Computed values

We ran HSE06 on ordered Mo1.5W0.5TiC3 [P-3m1, no. 164] and found that its formation energy is -0.27 eV per atom.
When Zr2MnIr2CuAl2 [P-4m2] is calculated with GGA-PBEsol, the formation energy is -0.64 eV per atom.
When C3N6Y2 [C2/m, no. 12] is calculated with r²SCAN, the lattice constant a is 14.29 Å, the lattice constant b is 3.775 Å, the lattice constant c is 5.224 Å, the density is 3.529 g/cm³, the mean distance to the nearest neighbour is 1.426 Å and the β of the conventional cell is 95.91 °.
When W2MoSe4Te2 [P3m1] (+0.75% biaxial strain in the (0001) plane) is calculated with HSE06+D3, the strain normal to the (0001) plane is -0.249 %.
When ordered Al0.6In0.4N [Immm, no. 71] (lattice fixed to that of Sc3In2N5) is calculated with r²SCAN, the calculated smallest direct gap is 1.413 eV.
We ran r²SCAN on hexagonal-diamond Ge (ε_biax = +1.5% in the (11-20) plane) and found that its volume is 23.4 Å³ per atom. When unstrained Ge (Fd-3m) is measured, the volume is 22.63 Å³/atom (diffraction).
We ran PET-OMAD-S (machine-learned potential) on LaS4V [I4_1/a, no. 88] and found that its elastic constant C44 is 13.39 GPa, its Poisson's ratio (Hill average) is 0.371, its longitudinal speed of sound in a polycrystal is 4.361 km/s, its transverse speed of sound in a polycrystal is 1.974 km/s and its elastic Debye temperature is 233.3 K.
When As2S7 [P-1, no. 2] is calculated with rev-vdW-DF2 (remark: doubtful), the hole mass (harmonic mean over directions) is 1.073 m_e.
We ran HSE06 on Ni4Co2AuIn3 [Pm] (+1.5% biaxial strain in the (001) plane) and found that its density of states within about 0.2 eV of the Fermi level is 0.351 states/eV per atom, its spin polarisation near the Fermi level is -16.87 % and its largest spin moment on one atom is 2.195 μB.
When FeO6RuSr [P-31c, no. 163] is calculated with PBEsol+SOC (remark: doubtful: the cells may be in different spin or electronic states, so their differences needn't come from the stated change), the largest spin moment on one atom is 0.001 μB.
We ran SG4 on Li2MgSiS2Te2 [C2] and found that its volume is 23.9 Å³ per atom.
We ran rVV10 on F3NiO [C2/m, no. 12] and found that its magnetic moment is 0.40 μB per atom.